First-principles data

When TbIG (TbIG) is calculated with PBE+D3 (remark: 4f moments left out), the spin contribution to the Fe magnetic moment is 3.52 Bohr magnetons.
When Rb$_4$Ge(P$_2$S$_6$)$_2$ (C2/c) is calculated with PBE0, the heat of formation is -0.8 eV per atom.
When spinel LiTi$_2$O$_4$ (Fd$\bar{3}$m) is calculated with r2SCAN+D4, the heat of formation is -3.1 eV per atom.
We ran B3LYP on layered LiVO$_2$ (remark: in its own antiferromagnetic order) and found that its net magnetization is 0.0 μB/atom.
We ran optB88-vdW on Ti$_3$AlC$_2$ (titanium aluminium carbide 312) (P6$_3$/mmc) (remark: the same as without the splitting, since it is a metal in optB88-vdW) and found that its ω$_{max}$(Γ) with LO-TO splitting is 655 1/cm.
We ran LAK on 1T-vanadous chloride and found that its unit cell dimension a is 3.662 Å and its lattice constant c is 5.792 Å. In experiments on it, a = 3.601, c = 5.835 Å (CdI2 type).
We ran HSEsol on CsLiSO4 (Pnma) and found that its computed smallest direct band-gap energy E$_g$,dir is 7.09 eV.
We ran rVV10 on beta-dimolybdenum nitride and found that its compression modulus is 286 GPa. In the lab, Mo2N (phase not stated) shows a bulk modulus of 301 GPa.
When rocksalt sodium fluoride (Fm$\bar{3}$m) is calculated with vdW-DF-cx, the heat of formation is -2.8 eV per atom. As measured, it has a formation enthalpy of -136 kcal/mol (rock-salt).
We ran r2SCAN+rVV10 on orthorhombic ZnSb (Pbca) and found that its modulus of elasticity in shear (isotropic) is 35.9 GPa, its E$_{iso}$ is 89.4 GPa, its Poisson's ratio (polycrystalline average) is 0.246, its stiffness matrix element C11 is 104 GPa, its stiffness matrix element C12 is 34.7 GPa and its stiffness matrix element C13 is 35.2 GPa. Experimentally, it has a shear modulus of 32.16 GPa (single crystal, 300 K, Hill average of ultrasonic elastic constants), a Young's modulus of 80.6 GPa (single crystal, 300 K, Hill average of ultrasonic elastic constants) and a Poisson's ratio of 0.253 (single crystal, 300 K, Hill average of ultrasonic elastic constants).
When Er (elemental erbium) (P6$_3$/mmc) is calculated with GGA-PBE (remark: 4f moments left out), the net magnetization is 0.0 μB/atom. As measured, Er (P63/mmc) has a saturation moment per atom of 9.1 μB (0 K).
When γ′-Ni3Al (Pm-3m) is calculated with HSE06+D3, the characteristic Debye temperature Θ is 546 K. As measured, Ni3Al (Pm-3m) has a Debye temperature of 462 K (from elastic constants, from measured elastic constants).